Calculations on tetragonal MgPd5Al4 (space group P4/mmm, #123) with PET-OMAD-S (machine-learned potential) yield a G_VRH of 47.91 GPa, a Hill Young's modulus EH of 128.3 GPa, an elastic stiffness c11 of 166.4 GPa, an elastic stiffness c12 of 120.4 GPa, an elastic stiffness c13 of 115.6 GPa and an elastic stiffness c33 of 161.8 GPa.
With PBEsol, we obtain for tetragonal RbLiHgTe2 (space group I-4m2, #119) (remark: doubtful) an average ε∞ of 8.031 and a zero-frequency electronic refractive index (directional average) of 2.834.
With MACE-MPA-0 (machine-learned potential), we obtain for tetragonal MgCu4P2 (space group P42/mnm, #136) a wavenumber of the lowest-lying optical phonon at the Brillouin zone centre (negative if imaginary) of 53.76 1/cm.
Calculations on tetragonal CaRhC (space group P42/mmc, #131) with SevenNet-l3i5 (machine-learned potential) (remark: doubtful: it relaxed to a cell whose proportions differ from the given one's by over 8%) yield an elastic stiffness c44 of 28.98 GPa, a Poisson's ratio νH in the Hill approximation of 0.290, a polycrystalline longitudinal sound velocity of 5.585 km/s, a transverse wave speed cT in a polycrystalline solid of 3.035 km/s and a Debye temperature from elastic wave velocities of 388.2 K.
With SevenNet-0 (machine-learned potential), we obtain for monoclinic Nb4Mo8IrRh3 (space group Cm, #8) (+1.5% biaxial strain in the (001) plane) a volume of 16 Å³/atom.
With rSCAN, we obtain for Heusler HfCo2Sn (space group Fm-3m, #225) a total magnetic moment per atom of 0.5 μ_B/atom. When HfCo2Sn (Fm-3m) is measured, the saturation moment per atom is 0.393 μB (Heusler).
With PET-MAD-S 1.6+D3(BJ) (machine-learned potential), we obtain for C7F5N (space group Pc) a volume of 13 Å³/atom. As measured, C7F5N (Cmce) has a volume of 12.91 Å³/atom (180 K, diffraction).
With PBEsol, we obtain for cubic La2FeScSe6 (space group Fm-3m, #225) (at 3 GPa) a volume of 22 Å³/atom.
Calculations on tetragonal Ni3P2 (space group P-4m2, #115) (on the lattice of Rh3P2) with PBEsol yield a calculated band-gap energy of 0.0 eV.
With PBEsol, we obtain for cubic Nb6GaGe (space group Pm-3, #200) a DOS within ~0.2 eV of EF of 1.373 states/eV per atom.
Calculations on Heusler MnCo2Ge with BLYP yield a DOS within ~0.2 eV of EF of 0.361 states/eV per atom, a Fermi velocity averaged over the Fermi surface of 4.811 10⁵ m/s, a DOS spin polarization near EF of 80.99 % and a maximum atom-resolved spin moment of 3.039 μ_B. In experiments on it, the ordered moment is 3.6 μB (L21, for Mn).
With LDA, we obtain for orthorhombic SnGe3Se3Te (space group Amm2, #38) (+2% biaxial strain in the (100) plane, other dimensions held) a strong optical absorption onset E_onset at 10 μm⁻¹ of 0.816 eV, an optical reflectivity at a wavelength of 589 nm of 70.82 %, a n(589 nm) of 4.106, an imaginary part of the refractive index at 589 nm of 5.496, a n(193 nm) of 1.134 and an imaginary part of the refractive index at 193 nm of 2.010.